DFT results

Task: estimate the PBEsol result for In1 N5 Sc3 Y1 [R3m].
Answer: effective mass of electrons 0.35 mₑ

Q: What does SevenNet-0 (machine-learned potential) give for Ga1 Li2 O4 V1 [P2/m]?
A: The volume per atom is 9.4 Å³ per atom.

Task: estimate the PBE result for Ba2 O6 Ta1 Ti1 [P4/mmm] (+3.38% shear, axes [100] and [001]).
Answer: average DOS within approximately ±0.2 eV of the Fermi level 0.236 states/eV per atom, elastic strain energy 4.638 meV per atom and shearing stress (τ) 3.271 GPa

Q: What does PET-OMAD-S+D3(BJ) (machine-learned potential) give for B2 N1 P1 [P6̄m2]?
A: The E_form is 0.17 eV per atom.

Q: What does PBE give for Al1 Ga1 O3 [R3c]?
A: The volume per atom is 9.4 Å³ per atom.

Task: estimate the GFN1-xTB (tight binding) result for Ge1 N4 Si2 [Pm] (-0.8% equibiaxial strain in (001)).
Answer: effective mass of electrons 0.91 mₑ

Q: What does LDA give for O5 Ta2 [Cm] (remark: doubtful: the differences between the cells may be largely numerical noise or rounding)?
A: The effective mass of electrons is 2.26 mₑ.

Task: estimate the LDA result for WSSe [Cm].
Answer: calculated smallest direct gap 1.294 eV
Measurements on WSSe (alloy, P63/mmc) find an optical gap of 1.77 eV (1 layer, micro-photoluminescence peak).

Task: estimate the vdW-DF-C09 result for Mn1 Ni1 P2 S6 [C2] (+1.2% equibiaxial strain in (001)).
Answer: magnetic moment 0.30 μB per atom

Task: estimate the MACE-MPA-0 (machine-learned potential) result for As1 Ca1 Fe2 P1 [I4mm] (-2% [100] uniaxial strain).
Answer: volume per atom 15.3 Å³ per atom

Q: What does PBE give for S1 Ti1 [P6̄m2] (+1% [0001] uniaxial strain)?
A: The average vF is 2.148 10⁵ m/s, the elastic strain energy is 0.991 meV per atom and the uniaxial tensile stress (negative in compression) is 2.668 GPa.

Task: estimate the PET-MAD-S 1.6 (machine-learned potential) result for Mg2 Se1 Te3 Zn2 [Pmm2] (remark: without LO-TO splitting).
Answer: highest Γ-point phonon frequency 287 cm-1

Q: What does PBEsol give for Al2 Ga1 N3 [P3m1] (+1% equibiaxial strain in (0001))?
A: The harmonic mean of the directional hole effective masses is 0.743 mₑ, the elastic strain energy is 2.836 meV per atom and the average in-plane normal stress (+ tensile, − compressive) is 4.300 GPa.

Task: estimate the r²SCAN result for Hf1 Si2 Zr1 [P4/mmm].
Answer: volume per atom 19.4 Å³ per atom

Q: What does r²SCAN give for a 2D slab of Bi2 Ge1 Te4 (remark: doubtful)?
A: The E_vac − E_VBM is 5.40 eV.

Task: estimate the LDA result for As1 Li1 O2 [R3̄m].
Answer: volume per atom 10.2 Å³ per atom

Q: What does PBE give for Cr1 Cs1 S2 [R3̄m]?
A: The effective mass of electrons is 0.54 mₑ.

Q: What does WC give for LiVF3 [R-3] (+1% biaxial strain in the (0001) plane)?
A: The magnetic moment is 0.00 μB per atom.

Task: estimate the LDA result for CsCl-type TlI [Pm3̄m].
Answer: volume per atom 33.4 Å³ per atom
Experimentally, it has a volume of 36.99 Å³/atom (diffraction).

Task: estimate the LDA result for Cd1 Se4 Y2 [Fd3̄m] (in the Y₂ZnSe₄ lattice).
Answer: calculated band gap 0.26 eV

Q: What does GFN1-xTB (tight binding) give for 2H-SiC [P63mc] (+1.12% shear strain between [0001] and [1-100])?
A: The elastic strain energy is 0.475 meV per atom and the shearing stress (τ) is 1.202 GPa.

Task: estimate the PBE+D2 result for Al1 Mo6 Ti1 [Pm3̄].
Answer: average DOS within approximately ±0.2 eV of the Fermi level 0.720 states/eV per atom

Q: What does PBE give for Mn1 Se6 Sr2 Ti1 [Fm3̄m] (remark: doubtful: it includes the strain energy of another functional's geometry)?
A: The E_form is -1.12 eV per atom.

Task: estimate the GFN1-xTB (tight binding) result for Mo2 Nb1 Re1 S8 [Imm2] (-1.5% equibiaxial strain in (010)).
Answer: calculated smallest direct gap 1.095 eV

Task: estimate the revTPSS result for Ir2 Ni1 Pt1 Si4 [Pm] (+2.4% equibiaxial strain in (100)).
Answer: average DOS within approximately ±0.2 eV of the Fermi level 0.166 states/eV per atom

Task: estimate the MACE-MPA-0+D3(BJ) (machine-learned potential) result for alpha-MgCl₂.
Answer: volume per atom 21.9 Å³ per atom
Experiment gives it a volume of 21.88 Å³/atom (diffraction).

Q: What does r²SCAN give for Mn2InAsO6 [Cmcm]?
A: The calculated E_CBM − E_VBM over the mesh k-points only (may exceed the true Eg, taken as 0 if below 0.1 eV) is 0.00 eV.

Task: estimate the PBEsol result for cubic NbN.
Answer: average DOS within approximately ±0.2 eV of the Fermi level 0.477 states/eV per atom and average vF 8.462 10⁵ m/s

Q: What does GFN1-xTB (tight binding) give for anatase TiO₂ (+3% equibiaxial strain in (001))?
A: The volume per atom is 10.4 Å³ per atom.
Experimentally, unstrained TiO2 (I41/amd) has a volume of 11.35 Å³/atom (298 K, diffraction).

Q: What does PBEsol give for diamond cubic Si [Fd-3m]?
A: The volume per atom is 20.1 Å³ per atom.
Experiment gives it a volume of 20.02 Å³/atom (diffraction).

Task: estimate the PBEsol result for a 2D slab of S1 Se7 Sn2 Zr2.
Answer: cell parameter a 7.401 Å, unit-cell parameter b 13.29 Å, average nearest-neighbor distance 2.635 Å, vertical height h between the lowest and highest atoms 3.254 Å, shortest bond length from S to its first coordination sphere 2.519 Å and largest S–ligand distance in the first coordination shell 2.598 Å

Task: estimate the PBE result for Co1 Fe4 Ni4 Pt1 [Pm] ((001)-plane biaxial strain: +4.5%, cell clamped out of plane).
Answer: average nearest-neighbor distance 2.561 Å, shortest bond length from Ni to its first coordination sphere 2.540 Å and largest Ni–ligand distance in the first coordination shell 2.697 Å